Computed values

BeZnSe2 (Pmc21) | PET-MAD-S 1.6 (machine-learned potential) | energy relative to the Pmn21 structure: 4.41 meV/atom
W2RuCuAl8 (P312) | LDA | density of states within about 0.4 eV of the Fermi level: 0.604 states/eV per atom
MnS (manganese sulfide) (I-4m2) | MACE-MPA-0 (machine-learned potential) (remark: doubtful) | volume: 22.8 Å³/atom [expt.: MnS (F-43m): volume 21.95 Å³/atom (diffraction)]
Hf2Ti3Mn (R-3m) | optPBE-vdW | lowest optical phonon at the zone centre (negative if imaginary): 93.01 cm⁻¹
Cs2NaGaBr6 (Fm-3m), at the lattice parameters of Cs2NaInBr6 | r2SCAN (remark: without LO-TO splitting) | highest zone-center phonon: 171 cm-1
V2S5 (vanadium pentasulfide) (P21/m), (001)-plane biaxial strain: +0.5% | HSE06+D3(BJ) | calculated band gap: 0.47 eV
Zn2Ge2P2SbAs (P1), +1.6% biaxial strain in the (001) plane | r²SCAN+D3(BJ)-ATM | energy relative to the unstrained cell: 3.987 meV/atom | mean in-plane stress, positive in tension: 1.759 GPa
EuGe2-type barium disilicide | r2SCAN | bulk modulus: 55 GPa [expt.: BaSi2 (Pnma): bulk modulus 27.94 GPa (powder, high-pressure X-ray diffraction)]
NaCrTiS4 (Cm), at 2.5 GPa | MACE-MPA-0 (machine-learned potential) (remark: without LO-TO splitting) | highest zone-center phonon: 362 cm-1
SrTa2O6 (strontium metatantalate) (P4/mmm) | MS0 | volume: 13.7 Å³/atom [expt.: SrTa2O6 (Pnma): volume 13.12 Å³/atom (diffraction)]
CdAlPSe (R3m) | BEEF-vdW | hole mass (harmonic mean over directions): 0.309 m_e
Ba2LaTaO6 (C2/m), -3% biaxial strain in the (001) plane, other dimensions held | r²SCAN+D3(BJ) | static dielectric constant: 26.8 [expt.: unstrained Ba(La0.5Ta0.5)O3 (alloy): static permittivity 27.1 (ceramic, at 8.7 GHz)]